Computed values

Crystal & Symmetry & System & Method & Remark & Result & experiment \\
\hline
trigonal SnWS₃Se & P3m1, #156 & -2% biaxial strain parallel to (0001) & PBE+D3(BJ) & - & average DOS within approximately ±0.2 eV of the Fermi level 0.312 states/eV per atom; elastic strain energy 9.527 meV per atom; mean in-plane normal stress in the tension-positive convention -2.708 GPa & - \\
tetragonal VO₂Br & P4/mmm, #123 & - & GGA-PBE & - & theoretical band gap 0.0 eV & - \\
trigonal MoTiN₂ & P3̄m1, #164 & at 15 GPa & GGA-PBE & - & average DOS within approximately ±0.2 eV of the Fermi level 0.247 states/eV per atom & - \\
realgar (arsenic monosulfide) & - & - & PBE0@PBE & - & theoretical direct gap E_g,dir 3.170 eV & - \\
FeCo2Ni & P2/m & - & PET-OMat-S (machine-learned potential) & - & K_0 163 GPa & - \\
trigonal AlGa₂N₃ & P3m1, #156 & +1% biaxial strain parallel to (112̄0) & HSE06@PBE & - & theoretical direct gap E_g,dir 3.574 eV & AlGa2N3 (alloy, P63mc): band gap 4.09 eV (film, photoluminescence peak) \\
rhombohedral ordered Si₂.₅Ge₀.₅C₂ & R3m, #160 & at 2.5 GPa & GFN1-xTB (tight binding) & - & average volume per atom 13 Å^3/atom & - \\
TiNb & Cmmm & +2% biaxial strain in the (010) plane & GGA-PBE & - & average DOS within approximately ±0.2 eV of the Fermi level 1.801 states/eV per atom; mean Fermi velocity ⟨v_F⟩ 3.454 10⁵ m/s; elastic strain energy 6.236 meV per atom; mean in-plane normal stress in the tension-positive convention 3.033 GPa & - \\
D03 SnNi₃ & - & - & GGA-PBE & without LO-TO splitting & highest-frequency Γ mode without LO–TO splitting 221 cm^-1 & - \\
ZnSnO2 & P4mm & - & r²SCAN & - & CBM effective mass 0.53 m0 & - \\
Ge3SiO8 & C2 & +1% biaxial strain in the (001) plane & GLLB-SC & - & CBM effective mass 0.57 m0 & - \\
hexagonal Ni₃La₇ & P6₃mc, #186 & +3% [112̄0]/[0001] shear strain & optB88-vdW & - & average DOS within approximately ±0.4 eV of the Fermi level 1.086 states/eV per atom & - \\
orthorhombic Au₂Pd₂Pt₃Ni & Fmm2, #42 & +2.25% biaxial strain parallel to (010) & GGA-PBE & - & theoretical band gap 0.0 eV & - \\
trigonal divanadium nitride & P3̄m1, #164 & - & PET-MAD-S 1.6 (machine-learned potential) & - & average volume per atom 10 Å^3/atom & - \\
Si2N2O & Cmc21 & - & LDA & - & unit-cell edge length a 8.887 angstrom; unit-cell parameter b 5.495 angstrom; cell length c 4.844 angstrom; mass density 2.813 g/cc; average nearest-neighbor distance 1.662 angstrom; minimum first-shell distance around Si 1.625 angstrom & a = 8.871, b = 5.491, c = 4.85 Å (diffraction, on the paper's own axes), density 2.81 g/cm³ (orthorhombic, theoretical (full) density) \\
WB2 & P6/mmm & on the lattice of MgB2 & MACE-MPA-0 (machine-learned potential) & without LO-TO splitting & highest-frequency Γ mode without LO–TO splitting 795 cm^-1 & - \\
trigonal scandia & P3̄m1, #164 & - & GGA-PBE & - & mass density 4.084 g/cc; average nearest-neighbor distance 2.111 angstrom; unit-cell edge length a 3.381 angstrom; cell length c 5.664 angstrom; mean distance d_avg of the 7 nearest atoms from the Sc site 2.228 angstrom & Sc2O3 (cubic, Ia-3): density 3.86 g/cm³ (293 K) \\
tetragonal FeSrO₂ & P4/mmm, #123 & +2.4% biaxial strain parallel to (001) & GGA-PBEsol & - & strain component in the direction normal to (001) -1.891 % & - \\
rhombohedral GaInPSb & R3m, #160 & - & GGA-PBE & - & average volume per atom 28 Å^3/atom & - \\
Mn2CoNiSb2 & R3m & - & PW91 & - & average DOS within approximately ±0.2 eV of the Fermi level 0.373 states/eV per atom; DOS spin polarization near E_F 90.56 %; maximum atom-resolved spin moment 3.446 Bohr magnetons & - \\
trigonal Hf₃Sr₂BaO₉ & P3̄m1, #164 & - & r²SCAN & - & theoretical band gap 4.2 eV & - \\
HfTi3O8 & C2/m & +1.2% shear strain between [001] and [010] & GFN1-xTB (tight binding) & - & hole conductivity effective mass (directional harmonic mean) 0.796 m0; elastic strain energy 0.392 meV per atom; tangential stress 1.075 GPa & - \\
rock-salt zirconium mononitride & - & uniaxial strain ∥ [001]: +1.5%, transverse dimensions constant & optB88-vdW & - & theoretical band gap 0.0 eV & unstrained ZrN (NaCl type, Fm-3m): band gap 0 eV (a metal, no gap) \\
rhombohedral AlZn₂Li₂Sb & R3m, #160 & - & LDA & - & average DOS within approximately ±0.2 eV of the Fermi level 0.263 states/eV per atom & - \\